First-principles data

With PBE, we obtain for Fe3NiP4 (space group Pm) a mean density of states in a window of roughly ±0.2 eV centred on EF of 0.398 states/eV per atom.
Calculations on a nanosheet of GeBi2Te4 (uniaxially strained by -1% along a shortest lattice vector) with PBEsol yield a strain energy of 0.682 meV atom⁻¹ and a σ2D (uniaxial, tensile positive) of -0.839 N/m.
With HSE06@PBE, we obtain for Ga2S2Se (space group Imm2, No. 44) (+2.4% biaxial strain in (100), no Poisson relaxation) a calculated band gap of 1.30 eV.
With PBEsol, we obtain for ordered In0.5Al0.5As (space group P-6m2, No. 187) a calculated band gap of 0.00 eV.
Calculations on Pd2Ge (space group P63/mmc) (at 7.5 GPa) with PBE yield a mean density of states in a window of roughly ±0.2 eV centred on EF of 0.509 states/eV per atom.
Calculations on MoNb2Ta2C5 (space group R-3m, No. 166) with PET-MAD-S 1.6 (machine-learned potential) yield a ΔEf of -0.56 eV/atom.
Calculations on FeS (iron(II) sulfide) (space group Pnma, No. 62) with LDA (VWN) (remark: doubtful: it includes the strain energy of another functional's geometry) yield a total-energy difference E − E_P63/mmc of -58.07 meV atom⁻¹.
Calculations on Nb2TiCN2 (space group I4mm, No. 107) (ε = +1.6% along [001], all other strain components zero) with PBE yield an average nearest-neighbor distance of 2.162 Å, a minimum distance from Nb to its nearest neighbors of 2.195 Å and a maximum distance from Nb to its first-shell neighbors of 2.301 Å.
Calculations on hexagonal europium(III) oxide with PBE yield a magnetization M of 2.40 μB per atom.
Calculations on ordered Cs0.5K0.5Cl (space group R-3m, No. 166) with r2SCAN yield a volume per atom of 36.6 A^3/atom.
Calculations on Al2BaB2O7 (space group R32, No. 155) (ε_biax = +3% in the (0001) plane) with HSE06@PBE yield a calculated minimum direct band gap of 6.322 eV. In the lab, unstrained Al2BaB2O7 (R32) shows an optical gap of 6.19 eV.
With PET-OMat-S (machine-learned potential), we obtain for Ni2PdIrSi4 (space group Pm, No. 6) a shear modulus (VRH average) of 78.09 GPa, a Hill-averaged Young's modulus of 202.9 GPa, a Poisson's ratio νH in the Hill approximation of 0.299, an aggregate compressional wave velocity VP of 5.785 km/s, a vt (polycrystal) of 3.096 km/s and a Debye temperature derived from elastic moduli of 432.8 K.
Calculations on ordered InP0.75As0.25 (space group Amm2, No. 38) with GW (G0W0 from PBE) yield a calculated band gap of 0.58 eV.
With MACE-MPA-0 (machine-learned potential), we obtain for a nanosheet of ReMoS4 (biaxial in-plane strain ε = -3%) a strain energy of 35.51 meV atom⁻¹ and a mean in-plane stress (σxx + σyy)/2 (negative in compression) of -6.515 N/m.
Calculations on CuPt-ordered In0.5Ga0.5As with revPBE (remark: doubtful: it includes the strain energy of another functional's geometry) yield a ΔEf of -0.29 eV/atom.
Calculations on ZnCa3O4 (space group P4/mmm, No. 123) with r2SCAN+rVV10 yield a ΔEf of -2.80 eV/atom.